Calculated properties

Q: What does r2SCAN+rVV10 give for triclinic C8H6O2N2S4 (P-1, triclinic)?
A: The K0 is 14 GPa.

Q: What does r²SCAN give for trigonal Cu2ScAlO4 (P-3m1, trigonal)?
A: The K0 is 163 GPa.

Q: What does r²SCAN give for BaTiOF4 (Pbcm)?
A: The K0 is 61 GPa.

Task: estimate the r2SCAN+rVV10 result for monoclinic bismuth(III) selenide (P21/m, monoclinic).
Answer: K0 31 GPa
In the lab, Bi2Se3 (rhombohedral tetradymite, R-3m) shows a bulk modulus of 53 GPa (300 K, high-pressure powder XRD).

Task: estimate the r²SCAN result for Ag4Au5 (I4/mmm).
Answer: K0 131 GPa

Q: What does r²SCAN give for cubic LaMgNi4 (F-43m, cubic)?
A: The K0 is 118 GPa.

Q: What does r²SCAN give for orthorhombic La4Ir3Pd (Pmm2, orthorhombic)?
A: The K0 is 90 GPa.

Q: What does r²SCAN give for orthorhombic AuGa (Pnma, orthorhombic)?
A: The K0 is 100 GPa.